With optB88-vdW, we obtain for the (0001) surface of ilmenite LiNbO3 (d_slab = 14.2 Å) (remark: doubtful: it includes the strain energy of another functional's geometry) a surface energy of 0.55 J/m2. With GFN1-xTB (tight binding), we obtain for a neutral C-on-Ge antisite (next to 3 C) in trigonal Ge3C in P3m1 (supercell size: 36 atoms) a density of states within about 0.4 eV of the Fermi level of 0.333 states/eV per atom. In experiments on bulk KI (Fm-3m), the band gap is 6.1 eV. Calculations on the (001) surface of cubic KI in Fm-3m (d_slab = 14.4 Å) with HSE06@PBE yield a theoretical smallest direct gap of 4.801 eV. With PBEsol, we obtain for Nb substituting for Ti in HfTiC2 in R-3m (1 in 7) a density of states within about 0.4 eV of the Fermi level of 0.175 states/eV per atom. With LDA, we obtain for the (11-20) surface of VSiC2 in P3m1 (6.2 Å film) a density of states within about 0.2 eV of the Fermi level of 0.469 states/eV per atom. With PBEsol, we obtain for the (001) surface of baddeleyite-type TiO2 in P2_1/c (d_slab = 4.9 Å) a mean distance to the nearest neighbour of 1.811 Å, a distance between the film's outermost nuclei of 4.182 Å and a shortest distance between two atoms of 1.783 Å. With r²SCAN+rVV10, we obtain for TiV3O8 in C2/m a density of states within about 0.4 eV of the Fermi level of 0.423 states/eV per atom, a spin polarisation near the Fermi level of 99.25 % and a largest spin moment on one atom of 0.860 μB. Calculations on the (11-20) surface of layered LiTiO2 in R-3m (d_slab = 4.3 Å) with LDA yield a theoretical band gap of 0.00 eV. Calculations on the (010) surface of ZrSiN2F2 in Fdd2 (7.4 Å film) with PBEsol yield an electron affinity of 3.23 eV. With r2SCAN, we obtain for a neutral W vacancy defect in rhombohedral MoW2N3 in R32 (supercell size: 24 atoms) a density of states within about 0.4 eV of the Fermi level of 0.425 states/eV per atom. Calculations on the (11-20) surface of CdSiN2 in R3m (9.4 Å film) with PBEsol yield an ionization energy of 5.08 eV. Calculations on tetragonal LaB2C2 in P4/mbm with PET-MAD-S 1.6 (machine-learned potential) yield a formation energy of -0.57 eV/atom. Experimentally, InSe (R3m) has a band gap of 1.29 eV (γ). Calculations on InSe in R3m with HSE06@PBE yield a theoretical band gap of 0.89 eV. Calculations on the (100) surface of tetragonal VNbO4 in I-4m2 (d_slab = 3.9 Å) with r2SCAN yield a largest spin moment on one atom of 1.747 μB. With PBE, we obtain for the (101) surface of tetragonal Bi2O2Se in I4/mmm (d_slab = 7.5 Å) an electron affinity of 3.04 eV. With PBEsol, we obtain for an O substitutional on C in trigonal Ta4CN in P-3m1 (sublattice concentration 1/4) a density of states within about 0.4 eV of the Fermi level of 0.401 states/eV per atom. With PBEsol+D3, we obtain for the (11-20) surface of Zn3SeTe2 in P3m1 (6.4 Å film) an ionization energy of 5.37 eV. With PBEsol+D3, we obtain for the (11-20) surface of trigonal MgCd2SeTe2 in P3m1 (d_slab = 6.7 Å) an electron affinity of 3.69 eV. Calculations on monoclinic ordered Mg0.4Cd0.6O in Cm with PBEsol yield a mean distance from Cd to its 4 nearest neighbours of 2.194 Å. With rev-vdW-DF2, we obtain for tetragonal ordered FeS0.5Se0.5 in P4mm a lattice constant a of 3.614 Å, a lattice constant c of 5.205 Å, a density of 5.441 g/cm³, a mean distance to the nearest neighbour of 2.194 Å and a mean spacing of the layers of 5.205 Å. With PBE, we obtain for orthorhombic SnSi2Ge3 in Pmn2_1 a theoretical smallest direct gap of 0.239 eV. Calculations on a free-standing 2D crystal of monoclinic ordered W0.5Mo0.5Te2 in C2/m (layer number N = 1) with PBE yield an electron affinity of 3.66 eV. With PBE, we obtain for CaMgF4 in I41md a density of 2.812 g/cm³, a mean distance to the nearest neighbour of 2.052 Å, a lattice constant a of 7.036 Å, a lattice constant c of 6.697 Å, a mean distance from Mg to its 6 nearest neighbours of 2.065 Å and a mean distance from Ca to its 6 nearest neighbours of 2.255 Å. Calculations on a neutral O self-interstitial in alpha-PbO2-type GeO2 in Pbcn (Ge-rich limit, 24-atom supercell) with PBE+D3 (remark: doubtful: it includes the strain energy of another functional's geometry) yield a formation energy of 6.66 eV. With r²SCAN+rVV10, we obtain for a N substitutional on O (site 1 of 12) in orthorhombic WRe3O12 in Pmm2 (x_N = 8.33%) (remark: doubtful: the average over energy may be far from the value at the Fermi level itself, and can even change the other way) a density of states within about 0.4 eV of the Fermi level of 0.205 states/eV per atom. Calculations on the (010) surface of monoclinic TiIrSi2 in P2_1/m (d_slab = 6.0 Å) with PBE yield a density of states within about 0.2 eV of the Fermi level of 0.669 states/eV per atom. Experimentally, the (111) surface of Mo (Im-3m) has a work function of 4.55 eV (bcc, single crystal, (111) face). With PBE, we obtain for the (111) surface of bcc Mo (d_slab = 10.0 Å) a work function of 4.01 eV. With PBEsol+D3, we obtain for the (11-20) surface of InAl2Sb3 in P3m1 (9.0 Å film) a theoretical band gap of 0.85 eV. Calculations on SiGe in Pmma with HSE06@PBE yield a theoretical smallest direct gap of 1.177 eV. As measured, SnSe2 (P-3m1) has an electron affinity of 5.18 eV (n-type). With PBE+D3(BJ), we obtain for a free-standing 2D crystal of 1T-SnSe2 (layer number N = 1) an electron affinity of 5.18 eV. With PBE, we obtain for CdZnSnGeO6 in R3 (remark: doubtful: the cell and its end members may not have kept one structure) an energy of mixing from CdZnSn2O6 and CdZnGe2O6 in the R3 structure of 1.829 meV/atom. With PBEsol, we obtain for B substituting for C (3-fold site) in MoSiC2 in R3m (1 in 14) (remark: doubtful: the average over energy may be far from the value at the Fermi level itself, and can even change the other way) a density of states within about 0.4 eV of the Fermi level of 0.466 states/eV per atom.